wurtsalt ZnZrN2 [P3m1] was studied in RPA@r2SCAN, where its enthalpy of formation equals -1.04 eV/atom.
Within PBEsol+D3, NaInO2 [R-3m, No. 166] is found to have an enthalpy of formation of -1.86 eV/atom.
Within r2SCAN+D3(BJ), LiAuH2 [R-3m, No. 166] (remark: doubtful: it includes the strain energy of another functional's geometry) is found to have an enthalpy of formation of -0.28 eV/atom.
Experimentally, FeGa3 (P42/mnm) has a formation enthalpy of -99.2 kJ/mol, or -0.257 eV/atom (powder, 298 K, direct synthesis calorimetry). FeGa3 [P42/mnm, No. 136] was studied in r2SCAN, where its enthalpy of formation equals -0.11 eV/atom.
BeLi2SiTe4 [I-42m, No. 121] was studied in mBEEF, where its enthalpy of formation equals -0.57 eV/atom.
BeFeSi [I4mm, No. 107] was studied in HSE06, where its enthalpy of formation equals -0.08 eV/atom.
In the lab, ZnMoO4 (P-1) shows a formation enthalpy of -1139.7 kJ/mol. Within WC, ZnMoO4 [I41/a, No. 88] (remark: doubtful: it includes the strain energy of another functional's geometry) is found to have an enthalpy of formation of -1.75 eV/atom.
Within SCAN, RuPb2 [P4/mmm, No. 123] (remark: doubtful: it includes the strain energy of another functional's geometry) is found to have an enthalpy of formation of 0.27 eV/atom.
Ni3S [C2/m] was studied in SCAN+rVV10 (remark: doubtful: it includes the strain energy of another functional's geometry), where its enthalpy of formation equals -0.17 eV/atom.
BaHfP2O8 [P-3m1] was studied in MACE-MPA-0+D3(BJ) (machine-learned potential), where its enthalpy of formation equals -3.09 eV/atom.
PtSe2 [P63/mmc, No. 194] was studied in vdW-DF2 (remark: doubtful: it includes the strain energy of another functional's geometry), where its enthalpy of formation equals 0.23 eV/atom.
Cu2HfTe3 [P21/m, No. 11] was studied in rVV10, where its enthalpy of formation equals -0.39 eV/atom.
Within MACE-MPA-0 (machine-learned potential), Mn3CoIn4 [P4/mmm] is found to have an enthalpy of formation of 0.17 eV/atom.
Hf5Bi4 [I4/m, No. 87] was studied in PET-OMAD-S (machine-learned potential), where its enthalpy of formation equals -0.23 eV/atom.
Hg2Be5S7 [I-4m2, No. 119] was studied in PBEsol, where its enthalpy of formation equals -0.79 eV/atom.
ReRu3 [P63/mmc] was studied in LDA (remark: doubtful: it includes the strain energy of another functional's geometry), where its enthalpy of formation equals -0.09 eV/atom.
AgHg2ScSe2S2 [P1, No. 1] was studied in PET-OMAD-S (machine-learned potential), where its enthalpy of formation equals -0.59 eV/atom.
Within rev-vdW-DF2, trigonal FeGa2S4 (ferromagnetically ordered) is found to have an enthalpy of formation of -0.63 eV/atom.
Within MS2, BeAg2GeS4 [I-42m, No. 121] (remark: doubtful: it includes the strain energy of another functional's geometry) is found to have an enthalpy of formation of -0.40 eV/atom.
Within PET-OMat-S (machine-learned potential), Ni5CuAl4 [P4/mmm, No. 123] is found to have an enthalpy of formation of -0.53 eV/atom.
Within r2SCAN, CsBe4Sb3 [P4/mmm] is found to have an enthalpy of formation of -0.01 eV/atom.
Within SevenNet-l3i5 (machine-learned potential), GaIn5As3Sb3 [Pmm2] is found to have an enthalpy of formation of -0.18 eV/atom.
V2PtPdGa2 [P-6m2, No. 187] was studied in OFR2 (remark: not the ground state; doubtful), where its enthalpy of formation equals -0.40 eV/atom.
NiCu6 [Fmmm, No. 69] was studied in PBEsol, where its enthalpy of formation equals 0.04 eV/atom.
Within SOGGA11, CH3I [P21/c, No. 14] (remark: doubtful: it includes the strain energy of another functional's geometry) is found to have an enthalpy of formation of 0.04 eV/atom.
Within r2SCAN, Sc2MnCuSi4 [Amm2, No. 38] (remark: doubtful: it includes the strain energy of another functional's geometry) is found to have an enthalpy of formation of -0.45 eV/atom.
Within PBEsol, TaOsAgO6 [P312, No. 149] is found to have an enthalpy of formation of -1.49 eV/atom.
As measured, GeO2 (phase not stated) has a formation enthalpy of -580 kJ/mol (298 K). Within LDA, fluorite-type GeO2 is found to have an enthalpy of formation of -1.38 eV/atom.
Within WC, Li2Ge4O9 [Pca21, No. 29] (remark: doubtful: it includes the strain energy of another functional's geometry) is found to have an enthalpy of formation of -1.72 eV/atom.
Ag4Zn2SiGeSe4Te4 [C2, No. 5] was studied in PBEsol, where its enthalpy of formation equals -0.21 eV/atom.
Mg2ScNbO6 [Fm-3m, No. 225] was studied in WC (remark: doubtful: it includes the strain energy of another functional's geometry), where its enthalpy of formation equals -2.55 eV/atom.
In2Al4PSb5 [P3m1, No. 156] was studied in BEEF-vdW, where its enthalpy of formation equals -0.11 eV/atom.